Simulation summary

Formula & Symmetry & Theory & Result & measured \\
\hline
O3RaTi & No. 186 & r2SCAN meta-GGA & theoretical minimum direct band gap 2.73 eV & - \\
AuKTe2 & No. 127 & HSE06 hybrid DFT & theoretical minimum direct band gap 1.52 eV & - \\
Cl4Cs3K & No. 123 & HSE06 hybrid DFT & theoretical minimum direct band gap 5.85 eV & - \\
BCsSe3 & No. 14 & HSE06 hybrid DFT & theoretical minimum direct band gap 2.76 eV & - \\
F5MnOSb & No. 1 & r2SCAN+U & theoretical minimum direct band gap 2.35 eV & - \\
rhodochrosite (MnCO3) & R-3c & DFT (PBE) & theoretical minimum direct band gap 2.46 eV & - \\
Cr3V2O10 & P21 & r2SCAN+U & theoretical minimum direct band gap 0.29 eV & - \\
lithium orthogermanate & No. 215 & r2SCAN meta-GGA & theoretical minimum direct band gap 4.95 eV & - \\
CaP2Zn2 & No. 164 & HSE06 hybrid DFT & theoretical minimum direct band gap 1.94 eV & - \\
lithium strontium aluminum fluoride (LiSAF) & - & HSE06 hybrid DFT & theoretical minimum direct band gap 9.79 eV & optical gap 10.4 eV (optical absorption edge) \\
hafnium tungstate & No. 15 & r2SCANh & theoretical minimum direct band gap 4.87 eV; theoretical electronic band gap E_g with SOC included 4.81 eV; calculated density 8.00 g/cm3; E_hull (compound itself excluded from the hull) 31 meV atom⁻¹ & - \\
2H-tungsten(IV) selenide & - & HSE06 hybrid DFT & theoretical minimum direct band gap 1.94 eV & smallest direct gap 1.71 eV (2H, 77 K, A exciton transition energy, exciton binding not added) \\
Au2WSe4 & I-42m & HSE06 hybrid DFT & theoretical minimum direct band gap 1.55 eV & - \\
H4K2O6Os & No. 107 & HSE06 hybrid DFT & theoretical minimum direct band gap 2.10 eV & - \\
Fe2Na2OSe2 & No. 139 & HSE06 hybrid DFT & theoretical minimum direct band gap 2.79 eV & - \\
ferric oxychloride & No. 59 & r2SCAN+rVV10 & theoretical minimum direct band gap 1.37 eV & - \\
O6RuScSr2 & No. 11 & r2SCAN meta-GGA & theoretical minimum direct band gap 1.30 eV & - \\
CuNi3O4 & No. 221 & HSE06 hybrid DFT & theoretical minimum direct band gap 1.65 eV & - \\
LaSe3Ti & No. 63 & r2SCAN meta-GGA & theoretical minimum direct band gap 0.53 eV & - \\
lithium hydrogen sulfide & No. 40 & HSE06 hybrid DFT & theoretical minimum direct band gap 4.66 eV; calculated density 1.40 g/cm3; E_hull (compound itself excluded from the hull) -24 meV atom⁻¹ & LiHS (P42/mmc): density 1.38 g/cm³ \\
tantalum(V) iodide & No. 194 & HSE06 hybrid DFT & theoretical minimum direct band gap 2.34 eV & - \\
Be5Mn3S10Zn2 & No. 156 & r2SCAN+rVV10 & theoretical minimum direct band gap 2.02 eV & - \\
tetraphosphorus nonaoxide & No. 148 & r2SCAN+D4 & theoretical minimum direct band gap 6.12 eV & - \\
BeClF & No. 36 & HSE06 hybrid DFT & theoretical minimum direct band gap 8.54 eV & - \\
Br6Cs2CuRh & No. 225 & HSE06 hybrid DFT & theoretical minimum direct band gap 1.45 eV & - \\
antimony(III) bromide & No. 161 & r2SCAN meta-GGA & theoretical minimum direct band gap 2.89 eV & - \\
Tl3Mn4F13 & I4/mmm & HSE06 hybrid DFT & theoretical minimum direct band gap 1.39 eV & - \\
B1 lithium fluoride & - & HSE06 hybrid DFT & theoretical minimum direct band gap 11.79 eV & band gap 13.6 eV (direct, at zone centre) \\
RbSb & No. 19 & HSE06 hybrid DFT & theoretical minimum direct band gap 1.09 eV & band gap 0.88 eV \\
HgSO4 & Pmn21 & HSE06 hybrid DFT & theoretical minimum direct band gap 3.71 eV; theoretical electronic band gap E_g with SOC included 3.18 eV; calculated density 6.24 g/cm3; E_hull (compound itself excluded from the hull) -45 meV atom⁻¹ & band gap 4.13 eV (298 K, UV-Vis-NIR transmittance), density 6.47 g/cm³ (rhombic, 293 K) \\
Cs3O18Sb5Zn4 & No. 155 & HSE06 hybrid DFT & theoretical minimum direct band gap 3.71 eV & - \\
Sr4As4O5Se5 & C2 & HSE06 hybrid DFT & theoretical minimum direct band gap 2.77 eV & - \\